DFT results

[GW (G₀W₀@HSE06)] ZnSiO3 ilmenite: computed smallest direct gap = 7.192 eV
[PBE0+SOC] Ag2Ga2SeSTe2 [C2], +1% (001) biaxial strain: computed smallest direct gap = 1.853 eV, energy relative to the unstrained cell = 1.217 meV/atom, mean in-plane stress, positive in tension = 0.727 GPa
[LDA] SnSi4C5 [I-4]: computed smallest direct gap = 2.119 eV
[HSE12s] Si4GeSn3 [P2], -1.2% uniaxial deformation along [001]: computed smallest direct gap = 0.246 eV, energy relative to the unstrained cell = 1.027 meV/atom, uniaxial stress, positive in tension = -1.068 GPa
[PBEsol] Ga4N2PAs [I-4]: computed smallest direct gap = 0.939 eV
[ωB97X] Ba2LaTaO6 [R-3]: computed smallest direct gap = 10.40 eV
[HSE06] MgCd3S2Se2 [Fmm2]: computed smallest direct gap = 2.239 eV
[evGW0@r2SCAN] zirconium ruthenium silicide ZrRu2Si [Fm-3m], -3% uniaxial deformation along [001]: computed smallest direct gap = 0.765 eV
[r²SCAN] KCa2TaO5 [Immm]: computed smallest direct gap = 3.812 eV
[r²SCAN] Sr2TiGeO6 [C2/m], on the lattice of Sr2TiSnO6: computed smallest direct gap = 2.796 eV
[r2SCAN+D3(BJ)-ATM] Al3BP3As [Pmm2]: computed smallest direct gap = 1.067 eV
[r2SCAN-L] Cu2ZnSiSSe3 [Cm]: computed smallest direct gap = 0.788 eV
[HSE06+D3(BJ)] TiPt2S3Se3 [P3m1], -3% (0001) biaxial strain (remark: doubtful): computed smallest direct gap = 0.881 eV
[evGW@r2SCAN] magnesium zinc oxide Mg3ZnO4 [Cmmm]: computed smallest direct gap = 7.051 eV
[evGW0@r2SCAN] Ga2AlInAs3Sb [Cm], -1% (100) biaxial strain: computed smallest direct gap = 1.198 eV
[QSGW] scandium indium gallium nitride ScInGaN3 [P3m1], under 12 GPa pressure: computed smallest direct gap = 3.623 eV
[r2SCAN+rVV10] Cu2AlBSe4 [I-4], -1.5% uniaxial deformation along [001]: computed smallest direct gap = 1.827 eV
[LDA (VWN)] cadmium mercury zinc sulfide CdHgZn2S4 [Cm], +1.5% uniaxial deformation along [010]: computed smallest direct gap = 0.764 eV
[HISS] Th3Se3H3IBr2 [Cm]: computed smallest direct gap = 4.199 eV
[GW (G₀W₀@r2SCAN)] Ga6NP5 [Pmm2]: computed smallest direct gap = 1.051 eV
[WC] CdZn2SeTe2 [Imm2]: computed smallest direct gap = 0.807 eV
[HSE06] gallium aluminum nitride GaAl3N4 [Cm], under biaxial strain of -1.5% in the (001) plane, other dimensions fixed: computed smallest direct gap = 5.164 eV [experimental value: Al0.75Ga0.25N (alloy, wurtzite, P63mc): band gap 5.25 eV (film, 300 K, deep-UV photoluminescence)]
[DD-r2SCANH] TlHF2 [R-3m]: computed smallest direct gap = 7.692 eV
[GW (G₀W₀@r2SCAN)] sodium iridium telluride NaIrTe2 [R3m]: computed smallest direct gap = 1.291 eV